LaNi<sub>2</sub>Si (R-3m) by r2SCAN meta-GGA → unit cell dimension a 3.984 Å, lattice constant c 15.15 Å, calculated density 6.801 g/cm3, nearest-neighbor distance averaged over all atoms 2.510 Å; vs measured: a = 4.026, c = 15.066 Å (SrCu2Ga type, rhombohedral, single crystal, 300 K, hexagonal setting, single-crystal XRD)
MgIr<sub>3</sub> (Imm2) by r2SCAN meta-GGA → unit cell dimension a 2.749 Å, b-axis lattice constant 8.801 Å, lattice constant c 4.757 Å, calculated density 17.34 g/cm3, nearest-neighbor distance averaged over all atoms 2.661 Å, shortest bond length from Mg to its first coordination sphere 2.653 Å
Mg<sub>2</sub>BiAsO<sub>6</sub> (Cmcm) by r2SCAN meta-GGA → unit cell dimension a 7.894 Å, b-axis lattice constant 12.28 Å, lattice constant c 5.399 Å, calculated density 5.440 g/cm3, nearest-neighbor distance averaged over all atoms 1.861 Å, average distance d<sub>avg</sub> from Bi to the 4 nearest atoms 2.218 Å
BaSiP<sub>2</sub>O<sub>8</sub> (C2/m), 1.5 GPa by r2SCAN meta-GGA → unit cell dimension a 7.830 Å, b-axis lattice constant 4.968 Å, lattice constant c 7.601 Å, calculated density 4.007 g/cm3, nearest-neighbor distance averaged over all atoms 1.647 Å, shortest bond length from Ba to its first coordination sphere 2.749 Å